When zincblende GaAs [F-43m, cubic] is calculated with r²SCAN, the volume is 22.9 Å^3/atom. In the lab, it shows a volume of 22.59 Å³/atom (diffraction).
When SiGeN2O [Cc, monoclinic] is calculated with SevenNet-0+D3(BJ) (machine-learned potential), the volume is 12.8 Å^3/atom.
We ran PET-MAD-S 1.6 (machine-learned potential) on ordered Zr0.5Ti0.5GeSi [C2, monoclinic] and found that its volume is 16.3 Å^3/atom.
We ran rigid-ion Morse (force field) on SnGeSi4O12 [C2, monoclinic] and found that its volume is 14.3 Å^3/atom.